Calculated properties

PBE predicts that vanadium at the Cd position in tetragonal Cd2TeSe [P-4m2] (1 in 16) (remark: doubtful: the moment doesn't fit the electron count, so bands are partly filled on this k-mesh) has a net spin magnetic moment per cell of 2.75 μB and a largest on-site spin moment of 2.189 μB.
HSE06 gives a 2D form of alpha-V2O5 (2 layers) a calculated lowest direct bandgap of 3.657 eV. When bulk V2O5 (Pmmn) is measured, the smallest direct gap is 2.3 eV (powder, diffuse reflectance).
HSE06@PBE predicts that an orthorhombic HfZrO4(010) slab [Pmmn] (3.6 Å film) has a calculated energy band gap of 5.54 eV.
SevenNet-l3i5+D3(BJ) (machine-learned potential) gives a neutral S vacancy defect in trigonal In2Ga2SSe3 [P3m1] (32-atom cell, from the pure elements) a defect formation energy of 2.38 eV.
PBEsol predicts that In at the Cd position in hexagonal NaCdP [P63mc] (1 in 8) has a ΔE_sub of 0.33 eV.
SCAN predicts that cubic AlSb has a calculated lowest direct bandgap of 1.854 eV. Measurements on it find a smallest direct gap of 2.22 eV (zincblende, 298 K, electroreflectance).
TPSS predicts that rhombohedral In6WO12 [R-3] (remark: doubtful: it includes the strain energy of another functional's geometry) has a heat of formation of -1.72 eV/atom.
LDA predicts that Sb substituting for Ge in GeFe2O4 [I41/amd] (1 in 4) has a DOS within ~0.4 eV of EF of 0.535 states/eV per atom, a spin polarisation near the Fermi level of -67.75 %, a net spin magnetic moment per cell of 31.43 μB and a largest on-site spin moment of 3.484 μB.